LiMnAs (P4/nmm); rSCAN; maximum site-projected spin moment: 4.073 Bohr magnetons [experimental value: ordered moment = 3.72 μB (for Mn, at 1.6 K, by neutron diffraction, on a powder)]
cubic Si3N4; SevenNet-0 (machine-learned potential); average volume per atom: 8.4 Å^3/atom [experimental value: Si3N4 (P63/m): volume = 10.39 Å³/atom (200 K, diffraction)]
In6P5Sb (Cm), -0.5% uniaxial strain along [100]; PBEsol; energy relative to the unstrained structure: 0.118 meV/atom; uniaxial stress (+ tensile, − compressive): -0.280 GPa
MoNbN2 (P4/mmm), on the lattice of HfNbN2; PBEsol; mean NN distance: 2.219 Å; average distance from the Mo site to its 6 nearest neighbors: 2.219 Å